Computed values

Formula, Space group, Case, Theory, Average volume per atom [Å³ per atom], observed
tetragonal ordered Cd0.5Hg0.5O, "I-42d, no. 122", -, r2SCAN meta-GGA, 17, Cd0.5Hg0.5O (C2/m): volume = 15.04 Å³/atom (diffraction)
trigonal MgHg7S4Se4, "P3m1, no. 156", +2.4% biaxial strain in the (11-20) plane, r2SCAN meta-GGA, 28, -
BiTaS4, C2/m, -, r²SCAN+D3(BJ), 23, -
tetragonal Sc2CS, "P-4m2, no. 115", -, DFT (PBEsol), 19, -